Simulation summary

Q: What does DFT-r2SCAN give for Al2Cs2O7Sb2 in P-3m1 (T = 300 K)?
A: The lattice thermal conductivity along the a axis is 3.4 W/(m K), the LTC along the b-axis is 3.4 W/(m K) and the phonon thermal conductivity parallel to c is 1.1 W/(m K).

Q: What does DFT-r2SCAN give for ScIn2AlO6 in R3 (remark: signs depend on the cell's orientation)?
A: The e11 is -0.01 C/m², the e14 is -0.09 C/m², the e15 is -0.28 C/m², the e22 is -0.02 C/m², the e31 is -0.37 C/m² and the e33 is -1.55 C/m².

Q: What does r2SCAN+rVV10 give for GaS in C2/m (at 600 K)?
A: The grain-interior phonon thermal conductivity parallel to a at 100 nm grain size is 1.3 W/(m K), the κ_L ∥ b (within one 100 nm grain) is 7.8 W/(m K) and the grain-interior phonon thermal conductivity parallel to c at 100 nm grain size is 1.8 W/(m K).

Task: estimate the DFT-r2SCAN result for CaO6Sc2Ti in R3 (T = 600 K).
Answer: cutoff frequency for 50% of the phonon heat transport 78 cm⁻¹ and cutoff frequency for 90% of the phonon heat transport 204 cm⁻¹

Task: estimate the DFT-r2SCAN result for wurtz-stannite CdGeLi2O4.
Answer: dimensionless Fröhlich coupling strength for electrons 1.47, electron polaron stabilization energy 101 meV, polaron mass for electrons 0.48 m0, Fröhlich polaron coupling constant for holes 4.12, binding energy of the hole polaron 294 meV and mean polar LO phonon energy 67 meV

Q: What does r2SCAN + spin-orbit coupling give for n-type conduction in BaF10Te2 in C2/c?
A: The Seebeck coefficient S at T = 300 K and doping concentration 1e+18 cm⁻³ is -601 uV/K, the Seebeck coefficient S at T = 300 K and doping concentration 1e+19 cm⁻³ is -404 uV/K, the Seebeck coefficient S at T = 300 K and doping concentration 1e+20 cm⁻³ is -213 uV/K and the Seebeck coefficient S at T = 300 K and doping concentration 1e+21 cm⁻³ is -56 uV/K.

Q: What does HSE06 + spin-orbit coupling give for n-type conduction in stannous monofluorophosphate (SnPO3F) in P21/c?
A: The Seebeck coefficient S at T = 900 K and doping concentration 1e+18 cm⁻³ is -584 uV/K, the Seebeck coefficient S at T = 900 K and doping concentration 1e+19 cm⁻³ is -387 uV/K, the Seebeck coefficient S at T = 900 K and doping concentration 1e+20 cm⁻³ is -198 uV/K and the Seebeck coefficient S at T = 900 K and doping concentration 1e+21 cm⁻³ is -60 uV/K.

Q: What does r2SCAN+U give for FeO6RuSr in P312 (T = 300 K)?
A: The lattice thermal conductivity along the a axis is 8.9 W/(m K), the LTC along the b-axis is 8.9 W/(m K) and the phonon thermal conductivity parallel to c is 4.3 W/(m K).

Task: estimate the r2SCAN+rVV10 result for CrSe4Te in C2/m (T = 300 K).
Answer: cutoff frequency for 50% of the phonon heat transport 49 cm⁻¹ and cutoff frequency for 90% of the phonon heat transport 99 cm⁻¹

Task: estimate the DFT-r2SCAN result for MgS5Sr2Zr in Cmc21.
Answer: mean polar LO phonon energy 32 meV

Task: estimate the r2SCAN+U result for O3-lithium chromite.
Answer: square root of the per-axis mean-square displacement (MSD) of Li at 0 K 0.088 angstrom, square root of the per-axis mean-square displacement (MSD) of Cr at 0 K 0.035 angstrom and square root of the per-axis mean-square displacement (MSD) of O at 0 K 0.050 angstrom

Experiment gives GeO2 (P3121) a highest zone-centre phonon of 960 cm⁻¹ (Raman).
Task: estimate the DFT-r2SCAN result for alpha-quartz germanium(IV) oxide (remark: without LO-TO splitting).
Answer: highest optical phonon frequency at Γ 944 cm⁻¹

Task: estimate the r2SCAN+U result for lithium hexafluoromanganate(IV) (Li2MnF6) in P-3m1 (remark: without LO-TO splitting).
Answer: highest optical phonon frequency at Γ 693 cm⁻¹

Task: estimate the DFT-r2SCAN result for Ag3CuS2 in I41/amd (remark: has imaginary modes; without LO-TO splitting).
Answer: highest optical phonon frequency at Γ 376 cm⁻¹

Task: estimate the DFT-r2SCAN result for Ac3IO4 in P4/mmm (T = 300 K).
Answer: cubic anharmonicity of the forces at classical thermal amplitudes as a percentage of the harmonic term 15, percent 4-phonon contribution to τ⁻¹ of heat-carrying phonons 15 and percentage contribution of tunneling to thermal conductivity 3

Q: What does DFT-r2SCAN give for scheelite lithium yttrium tetrafluoride?
A: The u_rms of Li along c at 298 K is 0.127 angstrom, the Li RMS displacement ⊥ c at 298 K is 0.105 angstrom, the u_rms of Y along c at 298 K is 0.069 angstrom, the Y RMS displacement ⊥ c at 298 K is 0.080 angstrom, the u_rms of F along c at 298 K is 0.103 angstrom and the F RMS displacement ⊥ c at 298 K is 0.107 angstrom.

Q: What does r2SCAN + spin-orbit coupling give for Au2MgO4Pt in P2/m (remark: The undoped crystal's own electrons and holes change the coefficient by 10 μV/K or more up to 10¹⁹ per cm³ at 300 K, up to 10¹⁹ at 600 K and up to 10²⁰ at 900 K, and the second set's often at heavier doping and lower temperature too. Those values hang on the gap, and on giving electrons and holes the same relaxation time. r2SCAN usually makes a gap too narrow. HSE06 gives these bands a gap of 0.75 eV)?
A: The thermoelectric power of the undoped crystal at 300 K with density-of-states scattering is 199 uV/K, the thermoelectric power of the undoped crystal at 600 K with density-of-states scattering is 129 uV/K and the thermoelectric power of the undoped crystal at 900 K with density-of-states scattering is 95 uV/K.

Q: What does DFT-HSE06 give for Si 2p3/2 in manganese(II) metasilicate clinopyroxene?
A: The core-level binding energy referenced to the VBM is 100.38 eV.

Q: What does DFT-r2SCAN give for CuF11NaZr2 in P-1?
A: The mean on-site interatomic force constant (IFC) for Na is 60 N/m, the mean on-site interatomic force constant (IFC) for Cu is 227 N/m, the mean on-site interatomic force constant (IFC) for Zr is 470 N/m and the mean on-site interatomic force constant (IFC) for F is 128 N/m.

Q: What does DFT-r2SCAN give for KLiS in P4/nmm?
A: The formation energy is -1.43 eV per atom.

Task: estimate the DFT-HSE06 result for O7TiV2 in Pa-3.
Answer: optical dielectric constant 4.38, RI 2.09, birefringence Δn 0.000, R (below E_g) 0.125 and α_e 19.9 Å³ per formula unit

Task: estimate the DFT-r2SCAN result for AgBO6Si2 in C2/c.
Answer: optical dielectric constant 2.81, ε_ionic 3.55, RI 1.68, birefringence Δn 0.044, R (below E_g) 0.064 and α_e 10.6 Å³ per formula unit

Q: What does HSE06 + spin-orbit coupling give for holes in Sr(OH)I in Pnma?
A: The peak thermoelectric power factor per relaxation time at 300 K is 21 ×10¹⁰ W/(m K² s), the peak thermoelectric power factor per relaxation time at 600 K is 32 ×10¹⁰ W/(m K² s) and the peak thermoelectric power factor per relaxation time at 900 K is 42 ×10¹⁰ W/(m K² s).

Q: What does HSE06 + spin-orbit coupling give for n-type conduction in beryllium monosulfide (BeS) in P63mc?
A: The Seebeck coefficient S at T = 600 K and doping concentration 1e+18 cm⁻³ is -578 uV/K, the Seebeck coefficient S at T = 600 K and doping concentration 1e+19 cm⁻³ is -380 uV/K, the Seebeck coefficient S at T = 600 K and doping concentration 1e+20 cm⁻³ is -188 uV/K and the Seebeck coefficient S at T = 600 K and doping concentration 1e+21 cm⁻³ is -48 uV/K.